First-principles data

According to r²SCAN, MgTa44B90 [C2/m] has a magnetization M of 0.00 μ_B/atom. According to r²SCAN, NaTaN2 [R-3m] has a magnetization M of 0.00 μ_B/atom. According to r²SCAN, orthorhombic V4BC2 [Cmcm, No. 63] has a magnetization M of 0.00 μ_B/atom. According to r²SCAN, orthorhombic Sc2Mo [Cmme, No. 67] has a magnetization M of 0.00 μ_B/atom. According to r2SCAN+U, NiGe2Te2O12 [P-1] (remark: the magnetic order is undecided) has a magnetization M of 0.00 μ_B/atom. At the r2SCAN+U+rVV10 level, CuV4O11 [Cm] (remark: the magnetic order is undecided) shows a magnetization M of 0.06 μ_B/atom. At the HSE06 level, tetragonal Ti2Sn3O10 [P-421m, No. 113] shows a magnetization M of 0.00 μ_B/atom. According to HSE06, tetragonal Ag2InGaS4 [I-4, No. 82] has a magnetization M of 0.00 μ_B/atom. At the r2SCAN+rVV10 level, monoclinic CsAuSnSe3 [C2/m, No. 12] shows a magnetization M of 0.00 μ_B/atom. According to r²SCAN, orthorhombic TbAuAl2 [Cmcm, No. 63] (remark: 4f moments left out) has a magnetization M of 0.00 μ_B/atom. According to r²SCAN, triclinic Bi7V8ReO32 [P1, No. 1] (remark: the magnetic order is undecided) has a magnetization M of 0.08 μ_B/atom. According to r²SCAN, Ag2ZrSe3 [C2/m] has a magnetization M of 0.00 μ_B/atom. According to r²SCAN, orthorhombic ZrGaGe [Cmcm, No. 63] has a magnetization M of 0.00 μ_B/atom. According to r²SCAN, orthorhombic Ag5Al4 [Cmcm, No. 63] has a magnetization M of 0.00 μ_B/atom. At the r²SCAN level, orthorhombic LuBiS3 [Pnma, No. 62] shows a magnetization M of 0.00 μ_B/atom. According to HSEsol, Ba7SrAs16S32 [P1] has a magnetization M of 0.00 μ_B/atom. According to r²SCAN, hexagonal Li3Cd3Sn [P63/m, No. 176] has a magnetization M of 0.00 μ_B/atom. At the r²SCAN level, rhombohedral CdAlSbTe [R3m, No. 160] shows a magnetization M of 0.00 μ_B/atom. According to r2SCAN+U, orthorhombic Nb8WMo7O32 [Fmm2, No. 42] has a magnetization M of 0.02 μ_B/atom. At the PBEsol level, orthorhombic Ca3Pt2Ge3 [Cmcm, No. 63] shows a magnetization M of 0.00 μ_B/atom. At the r²SCAN level, trigonal Zr4Ta2C5 [P-3m1, No. 164] shows a magnetization M of 0.00 μ_B/atom. At the r²SCAN level, tetragonal Ca6MnO7(OH) [I4mm, No. 107] (remark: the magnetic order is undecided) shows a magnetization M of 0.25 μ_B/atom. At the PBEsol level, Sr4NiZn3 [Pmm2] shows a magnetization M of 0.00 μ_B/atom. According to r²SCAN, trigonal Zr8In4CN3 [P-3m1, No. 164] has a magnetization M of 0.00 μ_B/atom. Experiment gives USbTe (P4/nmm) a saturation moment per atom of 0.6433 μB (2 K, vibrating-sample magnetometry). According to r2SCAN+rVV10, tetragonal USbTe [P4/nmm, No. 129] (remark: the magnetic order is undecided) has a magnetization M of 0.93 μ_B/atom. According to r²SCAN, hexagonal AcMg3Zn2 [P6/mmm, No. 191] has a magnetization M of 0.00 μ_B/atom. According to r2SCANh, monoclinic Hg8Zn7SnO16 [C2/m, No. 12] has a magnetization M of 0.00 μ_B/atom. According to r2SCAN+rVV10, Ce2Te5 [Cmcm] (remark: the magnetic order is undecided) has a magnetization M of 0.26 μ_B/atom. At the r²SCAN level, tetragonal ZrVSi [P4/nmm, No. 129] (remark: the magnetic order is undecided) shows a magnetization M of 0.00 μ_B/atom. According to HSEsol, tetragonal HgBeTe2 [I-42d, No. 122] has a magnetization M of 0.00 μ_B/atom. At the HSE06 level, double perovskite barium indium tantalate shows a magnetization M of 0.00 μ_B/atom. According to r2SCAN+U, tetragonal Cs2CoSiO4 [I-4, No. 82] has a magnetization M of 0.00 μ_B/atom.